First-principles data

formula, space group, functional, remark, theoretical bandgap energy [eV], measured
SrReO4, I41/a, r2SCAN, -, 0.76, -
gallium sesquioxide (Ga2O3), C2/c, HSE06, -, 3.79, Ga2O3 (C2/m): band gap = 4.8 eV
α-quartz germanium(IV) oxide, -, HSE06, -, 5.47, "band gap = 6.6 eV (hexagonal, quartz type)"
Bi2OS2, P4/nmm, HSE06+D3, -, 1.21, "optical gap = 0.99 eV (from a Tauc plot that assumes a direct transition, at an unstated temperature, by diffuse reflectance, on a powder)"
BaMg5Ge3, Pnma, r2SCANh, -, 0.50, -
Sc4Se3SCl4, P3m1, r2SCAN+D4, -, 2.54, -
La3Nd4Al8ThO24, R32, r2SCAN, 4f levels left out, 0.00, -
Ca5Ga12(OH)8S12Cl2, P-3m1, HSE06+D3, -, 1.24, -
SiTeS, P21/c, DD-RSH-CAM with spin-orbit coupling, -, 2.56, -
Ba2LuHfHO5, P4/mmm, HSEsol, -, 4.86, -
LHO (La2Hf2O7), P21, HSE06, -, 5.96, "La2Hf2O7 (amorphous): optical gap = 5.45 eV (film, indirect, annealed at 900 C, transmittance Tauc plot)"
MgCdAlSi2N5, P1, HSE06, -, 3.90, -
Ba2PbZrO6, R-3, HSE06, -, 3.74, -
Nd3Cu3Sb4, I-43d, r2SCANh, 4f levels left out, 0.62, -
CuInHfS4, Imma, HSE06, -, 1.26, -
PbV2O7, P-1, r2SCAN+U, -, 2.47, -
TlOCN, Ima2, DD-RSH-CAM with spin-orbit coupling, -, 4.32, -
SnP2N4, Pna21, HSE06, -, 3.35, -
Mg6VMn3Fe5H30, P1, HSE06, -, 2.22, -
ordered CaTe0.2S0.8, R-3m, DD-r2SCANH with spin-orbit coupling, -, 2.22, -
Na2TlPt3Ir3B7N7Te12, P3, HSE06, -, 0.51, -
Sr3As8Te3, Pmn21, HSE06, -, 0.81, -
Ga12SbAs4P7, Cm, r2SCAN+rVV10, -, 0.93, -
ordered Ba0.8Ca0.2O, R-3m, HSE06, -, 3.91, -
Li3Cu(C6H4O3N)4·4H2O, P1, DD-r2SCANH with spin-orbit coupling, -, 4.25, -
tricalcium dinitride (Ca3N2), P-1, HSE06, -, 1.07, "Ca3N2 (α, anti-bixbyite, Ia-3): band gap = 1.55 eV"
NbV4O4, C2/m, r2SCAN, -, 0.00, -
zinc(II) iodide (ZnI2), P-3m1, HSE06, -, 2.87, ZnI2 (I41/acd): band gap = 4.75 eV
Zn2Ni(BF4)2F6, R-3, DD-RSH-CAM with spin-orbit coupling, -, 6.80, -
RhPt5Cu2Al2, Amm2, r2SCAN, -, 0.00, -
MgNiTi4O10, Pmma, HSE06, -, 3.43, -
germanium monoarsenide (GeAs), R-3, HSE06, -, 1.90, "GeAs (monoclinic layered, C2/m): band gap = 0.8 eV (single crystal, 77 K, scanning tunnelling spectroscopy)"